Computed values

With PET-OMAD-S (machine-learned potential), we obtain for β-tin Si (I4_1/amd) a cell volume per atom of 15.0 A^3/atom. In the lab, Si (Fd-3m) shows a volume of 20.02 Å³/atom (298 K, diffraction).

With r²SCAN+rVV10, we obtain for PbSnTa6 (Pm-3) a cell volume per atom of 18.7 A^3/atom.

Calculations on the (100) surface of rutile VO2 (P42/mnm) (9.1 Å film) with DFT-LDA yield a mean distance to the closest neighbouring atom of 1.821 Å, a slab thickness d between the centres of the outermost atoms of 8.736 Å and a minimum distance between any two atoms of 1.742 Å.

Calculations on BrGaS (Pmmn) with MS2 yield a calculated lowest direct band-gap energy E_dir of 1.810 eV.

With GGA-PBEsol, we obtain for Al2AsK4Na2P3 (Cm) a CBM effective mass of 0.19 m_0.

With DFT-LDA, we obtain for Al_Zn (site 1 of 3) in Hg2S2Te3Zn3 (Cm) (substituted fraction x = 1/9) (remark: doubtful: it includes the strain energy of another functional's geometry) a substitution energy of 0.39 eV.

With SCAN, we obtain for V_Cd (q = 0) (site 2 of 2) in Cd2MgO6Zn3 (P3m1) (supercell size: 36 atoms) (remark: doubtful: the moment doesn't fit the electron count, so bands are partly filled on this k-mesh) a total spin magnetic moment of the cell of 1.833 μB and a maximum local spin moment of 0.436 μB.

With r²SCAN, we obtain for the orthorhombic BCr(001) surface (11.6 Å thick film) a D(E) averaged from about 0.2 eV below to about 0.2 eV above E_F of 0.593 states/eV per atom, a spin polarization near the Fermi level of 6.15 % and a maximum local spin moment of 1.930 μB.

With GGA-PBE, we obtain for the AlIn2N5Sc2(010) surface (Imm2) (4.6 Å thick film) a mean distance to the closest neighbouring atom of 2.162 Å, a slab thickness d between the centres of the outermost atoms of 2.615 Å and a minimum distance between any two atoms of 2.009 Å.

With GGA-PBE, we obtain for the delta-NW(11-20) surface (P-6m2) (8.6 Å thick film) a surface energy of 1.65 J/m².

With PBE0, we obtain for Br_i (q = 0) in BrCl2K3 (P-6m2) (supercell size: 24 atoms) a calculated largest gap near E_F of 3.801 eV and a calculated energy gap between occupied and unoccupied states of 0.000 eV.

With BLYP, we obtain for the (001) surface of wilkmanite (Ni3Se4) (C2/m) (5.3 Å thick film) a work function of 4.92 eV.

Calculations on Zn substituting for Ga (site 1 of 2) in In2GaP3 (P3m1) (1 in 6) with GGA-PBEsol yield a calculated largest gap near E_F of 0.508 eV and a calculated energy gap between occupied and unoccupied states of 0.000 eV.

With r²SCAN, we obtain for Zn substituting for Al in AlBN2 (P-4m2) (1 in 8) a calculated largest gap near E_F of 3.444 eV and a calculated energy gap between occupied and unoccupied states of 0.000 eV.

Calculations on Bi6SSb2SeTe10 (P1) with r²SCAN+D3(BJ)-ATM (remark: doubtful: it includes the strain energy of another functional's geometry) yield a formation energy of -0.24 eV/atom.

Calculations on a slab cut parallel to the (11-20) plane of ordered Cs0.5Rb0.5I (~11 Å thick ({110} of the parent cubic lattice), outermost Rb replaced by Tl) with GGA-PBE yield an IP of 5.34 eV.

With DFT-LDA, we obtain for the (010) surface of TiNiGe2 (Pmn21) (11.8 Å film) a work function of 4.01 eV.

With HSE06@PBE, we obtain for S_Sn (q = 0) in S4SnZr (P-3m1) (supercell size: 24 atoms) a calculated largest gap near E_F of 1.682 eV and a calculated energy gap between occupied and unoccupied states of 1.682 eV.

Calculations on the rhombohedral AlBiO3(11-20) surface (R3c) (5.4 Å thick film) with GGA-PBEsol yield a mean distance to the closest neighbouring atom of 1.866 Å, a slab thickness d between the centres of the outermost atoms of 3.821 Å and a minimum distance between any two atoms of 1.753 Å.

With GGA-PBE, we obtain for a free-standing 2D crystal of GaIn5Se4Te2 (remark: doubtful: it includes the strain energy of another functional's geometry) a formation energy of -0.45 eV/atom.

With revPBE, we obtain for a free-standing 2D crystal of ordered Hf0.75Zr0.25S2 (P-3m1) (2-layer-thick film) an IP of 6.28 eV.

With GGA-PBEsol, we obtain for the monoclinic CoGe(100) surface (17.1 Å thick film) a mean distance to the closest neighbouring atom of 2.349 Å, a slab thickness d between the centres of the outermost atoms of 15.73 Å and a minimum distance between any two atoms of 2.275 Å.

With GGA-PBEsol, we obtain for the (010) surface of Na2Te (Pnma) (9.6 Å film) (remark: doubtful: it includes the strain energy of another functional's geometry) a surface energy of 0.32 J/m².

Calculations on Ba2Mn2OSe2F2 (I4/mmm) with GGA-PBEsol yield a unit-cell parameter a of 4.225 Å, a c of 19.41 Å, a calculated density of 5.719 g/cm^3, a mean distance to the closest neighbouring atom of 2.482 Å and a minimum distance between any two atoms of 2.112 Å. In the lab, it shows a = 4.276, c = 19.592 Å (powder, 295 K, X-ray Rietveld refinement).